Simulation summary

1. HfSi (Cmmm): revPBE average volume per atom 18 Å3/atom [expt.: HfSi (Pnma): volume 16.97 Å³/atom (diffraction)]
2. Gd4Mn2P5 (P-3m1, No. 164): PBE+U average volume per atom 21 Å3/atom